Task: estimate the PET-OMAD-S (machine-learned potential) result for Sn2In2AgCuSe8 [Imm2, no. 44].
Answer: average volume per atom 24.6 Å³/atom

Q: What does r²SCAN+rVV10 give for Sn2Ni [Pnma, no. 62]?
A: The average volume per atom is 19.7 Å³/atom.

Q: What does HSE give for Ta2FeO6 [C2/m, no. 12]?
A: The average volume per atom is 12.4 Å³/atom.
In the lab, Ta2FeO6 (P42/mnm) shows a volume of 11.58 Å³/atom (diffraction).

Task: estimate the GGA-PBEsol result for MgLaYAl [F-43m].
Answer: average volume per atom 26.0 Å³/atom

Task: estimate the rev-vdW-DF2 result for ZrHfS3Te [Pm, no. 6].
Answer: average volume per atom 24.5 Å³/atom

Task: estimate the MACE-MPA-0 (machine-learned potential) result for Co2NiCuAl4 [P4mm].
Answer: average volume per atom 12.0 Å³/atom

Q: What does HSE12s+SOC give for Ir2ZrHfSb2 [P-42m, no. 111]?
A: The average volume per atom is 21.2 Å³/atom.

Q: What does MACE-MPA-0 (machine-learned potential) give for PdCrWMoN [Pmmm, no. 47]?
A: The average volume per atom is 13.2 Å³/atom.

Q: What does GGA-PBEsol give for Tl5F3Br2 [C2/m, no. 12]?
A: The average volume per atom is 27.9 Å³/atom.

Q: What does GGA-PBEsol give for Ba2LaRu6Sb6 [Fmmm] (remark: doubtful: it relaxed to a cell whose proportions differ from the given one's by over 8%)?
A: The average volume per atom is 22.6 Å³/atom.

Q: What does r²SCAN give for Au3V [Pm-3m, no. 221]?
A: The average volume per atom is 17.1 Å³/atom.

Q: What does HSE give for CoLa [P2_1/m, no. 11]?
A: The average volume per atom is 23.3 Å³/atom.

Q: What does r²SCAN+D4+SOC give for BaSiF6 [Fm-3m, no. 225]?
A: The average volume per atom is 19.5 Å³/atom.
In the lab, BaSiF6 (R-3m) shows a volume of 13.08 Å³/atom (diffraction).

Task: estimate the GGA-PBEsol result for AgSn2Se3 [Immm].
Answer: average volume per atom 23.6 Å³/atom

Task: estimate the GGA-PBEsol result for barytocalcite CaBaC2O6.
Answer: average volume per atom 13.1 Å³/atom
When it is measured, the volume is 13.32 Å³/atom (diffraction).

Task: estimate the PET-OMat-S+D3(BJ) (machine-learned potential) result for Al3GaSe4TeS [Pm].
Answer: average volume per atom 27.1 Å³/atom